Simulation summary

Sc3In2N5 (I4/mmm) by SevenNet-l3i5 (machine-learned potential) => ΔHf -1.05 eV per atom
SnC (P6_3mc), under +0.8% of biaxial strain in the (0001) plane by PBEsol0 => theoretical largest Eg near the Fermi energy 2.326 eV, theoretical E_LUMO − E_HOMO 2.326 eV
epsilon-InSe, nanosheet, 2 layers by HSE06@PBE => theoretical bandgap 1.61 eV; vs lab value: InSe (P-6m2): optical gap 1.9 eV (film, 2 layers, 300 K, photoluminescence)
α-quartz GeO2 (P3121), N substituting for O, 1 in 18 by r2SCAN+D3(BJ) => total magnetization of the cell 1 Bohr magnetons, max. atomic spin moment ms 0.628 Bohr magnetons
3R-WS2 (R3m), nanosheet, 1 layer by HSE06@PBE (remark: doubtful: the step to a band edge, which was taken from another method's bands, may not hold here) => theoretical bandgap 2.61 eV; vs lab value: WS2 (R3m): optical gap 2.0 eV (nanostructure, 1 layer, 295 K, photoluminescence)
TiSi (Cmmm), (100) surface, 7.3 Å film by PBE => work function φ 3.91 eV
CrCo2Al (Fm-3m), (110) slab, 8.0 Å film by WC (remark: doubtful: it includes the strain energy of another functional's geometry) => surface energy per unit area 2.66 J m⁻²
GaAlN2 (Pmc21), (010) surface, 10.9 Å film by PBE (remark: doubtful: it includes the strain energy of another functional's geometry) => surface energy per unit area 1.82 J m⁻²
WGeSi (I4mm) by PBE => V/N 14.6 A^3/atom
HfCl4 (P-1), neutral Cl vacancy (2-fold site), 30-atom cell by PBE+D3(BJ) => total magnetization of the cell 1 Bohr magnetons, max. atomic spin moment ms 0.300 Bohr magnetons
Sb6STe8 (C2/m) by PBE+D3(BJ) => lattice parameter a 21.94 Å, lattice parameter b 4.224 Å, c-axis length 10.18 Å, ρ 6.463 g cm⁻³, nearest-neighbor distance averaged over all atoms 2.986 Å, ∠(a, c) of the conventional cell 103.8 °
CdHgTe2 (R3m), (11-20) surface, 6.9 Å film by PBE+D3(BJ) => surface energy per unit area 0.41 J m⁻²
Ag (Fm-3m), Pd substituting for Ag, 6.25% Pd by r2SCAN+SOC => density of electronic states g(E) within roughly 0.4 eV on either side of the Fermi level 0.270 states/eV per atom
GeSiO4 (Cmmm), neutral O vacancy (next to 1 Ge and 2 Si), under +1.6% of biaxial strain in the (001) plane ({001} on the underlying tetragonal axes), 24-atom cell, from the pure elements by PBE => E_form 4.30 eV
YNbO4 (P21) by SevenNet-0 (machine-learned potential) => bulk modulus K 142 GPa
HfTiN2 (P4/mmm) by PBEsol (remark: doubtful: it includes the strain energy of another functional's geometry) => alloy formation enthalpy from the Fm-3m parent compounds TiN and HfN 39.28 meV/atom